Computed values

Compound, Space group, System, measured, Functional, Remark, Result
CuSiSb2, P4/mmm, -, -, PBEsol, -, density 7.145 g/cm3; mean nearest-neighbor separation 2.917 Å; unit-cell edge length a 3.267 Å; c 7.300 Å; average of the 14 shortest interatomic distances from the Cu site 3.106 Å
ordered SnS0.5Se0.5, Amm2, -, -, rev-vdW-DF2, -, density 5.677 g/cm3; mean nearest-neighbor separation 2.670 Å; unit-cell edge length a 4.194 Å; cell parameter along the b axis 4.186 Å; c 11.61 Å; average of the 5 shortest interatomic distances from the Sn site 2.911 Å
wurtzite GaN, P63mc, -, "density 6.1 g/cm³ (wurtzite, 300 K), a = 3.189, c = 5.186 Å (wurtzite, 298 K)", PBEsol, -, density 6.109 g/cm3; mean nearest-neighbor separation 1.946 Å; unit-cell edge length a 3.183 Å; c 5.186 Å; average of the 4 shortest interatomic distances from the Ga site 1.948 Å
Sn2LaTaO6, Pmm2, -, -, PBEsol, -, density 6.536 g/cm3; mean nearest-neighbor separation 2.043 Å; unit-cell edge length a 3.888 Å; cell parameter along the b axis 7.944 Å; c 5.374 Å; average of the 6 shortest interatomic distances from the Sn site 2.504 Å
Sn2ScTaO6, P4/mmm, -, -, PBEsol, -, density 7.064 g/cm3; mean nearest-neighbor separation 2.129 Å; unit-cell edge length a 4.022 Å; c 8.127 Å; average of the 12 shortest interatomic distances from the Sn site 2.865 Å
rhodplumsite (Rh3Pb2S2), -, -, "density 9.74 g/cm³ (rhodplumsite), a = 5.73 Å (rhodplumsite)", r²SCAN, -, density 9.794 g/cm3; mean nearest-neighbor separation 2.474 Å; unit-cell edge length a 5.755 Å; c 13.96 Å; average of the 3 shortest interatomic distances from the S site 2.316 Å
Bi5SbS6, P3m1, -, -, PBE+D3(BJ), -, density 7.116 g/cm3; mean nearest-neighbor separation 2.815 Å; unit-cell edge length a 4.089 Å; c 21.90 Å; d_avg (S site to first-shell neighbours) 2.911 Å
In5B2Sb7, R3m, -, -, PBE, -, density 5.506 g/cm3; mean nearest-neighbor separation 2.627 Å; unit-cell edge length a 4.426 Å; c 77.23 Å; average of the 4 shortest interatomic distances from the B site 2.550 Å
Zn3AlPAs2, P-6m2, -, -, r²SCAN, -, density 4.901 g/cm3; mean nearest-neighbor separation 2.447 Å; unit-cell edge length a 3.892 Å; c 10.44 Å; average of the 6 shortest interatomic distances from the Al site 2.780 Å
α-cristobalite-like carbon dioxide, -, -, "CO2 (solid, Pa-3): density 1.56 g/cm³ (solid)", PBE, -, density 3.124 g/cm3; mean nearest-neighbor separation 1.376 Å; unit-cell edge length a 4.072 Å; c 5.645 Å; average of the 4 shortest interatomic distances from the C site 1.403 Å
barium carbonate, R32, -, "BaCO3 (witherite, Pnma): density 4.31 g/cm³", PBEsol, -, density 3.869 g/cm3; mean nearest-neighbor separation 1.575 Å; unit-cell edge length a 5.375 Å; c 10.15 Å; shortest interatomic distance involving Ba 2.684 Å
Al3NP2, P3m1, -, -, r²SCAN, -, density 2.578 g/cm3; mean nearest-neighbor separation 2.129 Å; unit-cell edge length a 3.609 Å; c 8.959 Å; average of the 4 shortest interatomic distances from the P site 2.299 Å
CoNiTe2, P-3m1, -, -, PBEsol, -, density 8.984 g/cm3; mean nearest-neighbor separation 2.584 Å; unit-cell edge length a 3.916 Å; c 5.188 Å; average of the 8 shortest interatomic distances from the Co site 2.584 Å
TaTi3Si4, Pm, -, -, PBEsol, -, density 6.212 g/cm3; mean nearest-neighbor separation 2.471 Å; unit-cell edge length a 4.977 Å; cell parameter along the b axis 3.644 Å; c 6.439 Å; conventional unit cell angle β 90.05 °
SnIn2ZrO6, R32, -, -, r²SCAN, -, density 6.615 g/cm3; mean nearest-neighbor separation 2.085 Å; unit-cell edge length a 5.770 Å; c 13.99 Å; average of the 3 shortest interatomic distances from the Sn site 2.293 Å
Cu6InAuS4, R-3, -1% (10-10) biaxial strain, -, PBEsol, "doubtful: the cells may differ in a second way, such as a distortion that only some of them made, so their differences needn't come from the stated change", density 7.158 g/cm3; mean nearest-neighbor separation 2.405 Å; shortest Cu–X distance (X in the first shell) 2.346 Å; largest Cu–ligand distance in the first coordination shell 2.620 Å; ε⊥ (normal to the (10-10) plane) 1.191 %
orthorhombic zinc monoantimonide, Pbca, -, "density 6.33 g/cm³ (300 K), a = 6.162 Å (orthorhombic ZnSb, single crystal, 9 K, single-crystal XRD, on the paper's own axes)", PBEsol, -, density 6.526 g/cm3; mean nearest-neighbor separation 2.638 Å; unit-cell edge length a 6.155 Å; cell parameter along the b axis 7.674 Å; c 8.064 Å; average of the 5 shortest interatomic distances from the Sb site 2.738 Å
Na2AgNbO4, P-6m2, -, -, PBE, -, density 4.305 g/cm3; mean nearest-neighbor separation 2.068 Å; unit-cell edge length a 3.627 Å; c 10.52 Å; average of the 3 shortest interatomic distances from the Ag site 2.094 Å
In3GaAlSb5, P1, P1 order with 40% unlike pairs, -, PBE, -, density 5.146 g/cm3; mean nearest-neighbor separation 2.751 Å; unit-cell edge length a 7.921 Å; cell parameter along the b axis 9.149 Å; c 10.24 Å
BaCaSn2O6, Imm2, -, -, PBEsol, -, density 6.316 g/cm3; mean nearest-neighbor separation 2.153 Å; unit-cell edge length a 5.784 Å; cell parameter along the b axis 8.074 Å; c 5.752 Å; average of the 5 shortest interatomic distances from the Ca site 2.437 Å
TiGeO4, Cmmm, -, -, PBEsol, -, density 5.121 g/cm3; mean nearest-neighbor separation 1.916 Å; unit-cell edge length a 6.409 Å; cell parameter along the b axis 6.440 Å; c 2.899 Å; average of the 6 shortest interatomic distances from the Ti site 1.951 Å
ZnInAlO4, Imma, -, -, r²SCAN, -, density 5.816 g/cm3; mean nearest-neighbor separation 1.970 Å; unit-cell edge length a 5.903 Å; cell parameter along the b axis 6.120 Å; c 8.571 Å; average of the 6 shortest interatomic distances from the In site 2.137 Å
WReS4, P-6m2, -, -, PBE+D3(BJ), -, density 8.021 g/cm3; mean nearest-neighbor separation 2.402 Å; unit-cell edge length a 3.153 Å; c 11.98 Å; average of the 6 shortest interatomic distances from the Re site 2.395 Å
CrNbN2, P-6m2, ferromagnetic (10-11) sheets with alternating magnetization, -, PBEsol, -, density 7.657 g/cm3; mean nearest-neighbor separation 2.091 Å
ZnSnN2, R3m, -, -, LDA, -, density 6.685 g/cm3; mean nearest-neighbor separation 2.021 Å; unit-cell edge length a 3.355 Å; c 16.21 Å; average of the 4 shortest interatomic distances from the Sn site 2.075 Å
SnGe2Se3, P3m1, -, -, PBEsol, -, density 5.981 g/cm3; mean nearest-neighbor separation 2.751 Å; unit-cell edge length a 4.005 Å; c 10.01 Å; d_avg (Se site to first-shell neighbours) 2.814 Å
rock-salt scandium(III) nitride, Fm-3m, -, "density 4.21 g/cm³ (B1), a = 4.5 Å (rock salt)", PBE, -, density 4.246 g/cm3; mean nearest-neighbor separation 2.259 Å; unit-cell edge length a 4.518 Å; shortest interatomic distance involving Sc 2.259 Å
ordered Ti0.5Zr0.5C, P4/mmm, -, -, PBE, -, density 5.768 g/cm3; mean nearest-neighbor separation 2.266 Å; unit-cell edge length a 3.219 Å; c 4.531 Å; average of the 6 shortest interatomic distances from the Zr site 2.273 Å
ordered InP0.375As0.625, Pm, "Pm ordering, 54% unlike pairs", -, r²SCAN, -, density 5.246 g/cm3; mean nearest-neighbor separation 2.593 Å; unit-cell edge length a 7.386 Å; cell parameter along the b axis 4.266 Å; c 14.14 Å; conventional unit cell angle β 100.0 °
C15b ZrNi5, -, -, a = 6.72 Å, PBEsol, -, density 8.856 g/cm3; mean nearest-neighbor separation 2.458 Å; unit-cell edge length a 6.608 Å; d_avg (Ni site to first-shell neighbours) 2.509 Å
Mg4S2SeTe, R3m, -, -, PBE, -, density 2.874 g/cm3; mean nearest-neighbor separation 2.534 Å; unit-cell edge length a 4.211 Å; c 41.54 Å; average of the 4 shortest interatomic distances from the Mg site 2.590 Å
zirconium disulphide, Fm-3m, -, ZrS2 (phase not stated): density 3.87 g/cm³ (hexagonal), PBE, -, density 4.202 g/cm3; mean nearest-neighbor separation 2.711 Å; unit-cell edge length a 6.262 Å; average of the 4 shortest interatomic distances from the S site 2.711 Å